Crystal  Space group  System  lab value  Theory  Result
HfZr2O6  No. 5  -1.2% strain applied along the [100] axis  -  PET-OMat-S (machine-learned potential)  volume 25.3 Å^3/atom
InTe  No. 187  biaxially strained by +0.75% in the (0001) plane  -  PBE+D3(BJ)  lowest zone-center optical phonon frequency (negative if imaginary) 20.17 cm^-1
delafossite AgAlO2  No. 166  -3.6% strain applied along the [0001] axis  unstrained AgAlO2 (P63/mmc): volume = 11.09 Å³/atom (diffraction)  PET-OMat-S (machine-learned potential)  volume 11.1 Å^3/atom
ordered Cd0.5Hg0.5Se0.5Te0.5  No. 156  +6.75% [0001]/[11-20] shear strain  -  PET-OMat-S (machine-learned potential)  elastic strain energy 5.235 meV/atom; shear stress component 0.730 GPa
InAlO3  No. 194  +0.5% strain applied along the [0001] axis  -  PET-OMat-S (machine-learned potential)  lowest zone-center optical phonon frequency (negative if imaginary) 90.73 cm^-1
α-Si3N4  No. 159  biaxially strained by -1% in the (10-10) plane  unstrained Si3N4 (P31c): volume = 10.49 Å³/atom (diffraction)  GFN1-xTB (tight binding)  volume 11.3 Å^3/atom
ordered CsSnCl1.5Br1.5  No. 25  -  -  DFT (r2SCAN)  volume 37.7 Å^3/atom
NaY2CuS4  Cmcm  +0.75% uniaxial strain along [001]  -  DFT-PBEsol  unit-cell parameter a 3.851 Å; lattice parameter b 12.83 Å; c lattice constant 13.57 Å; density 3.889 g cm⁻³; avg. NN distance rNN 2.532 Å; minimum distance from Y to its nearest neighbors 2.685 Å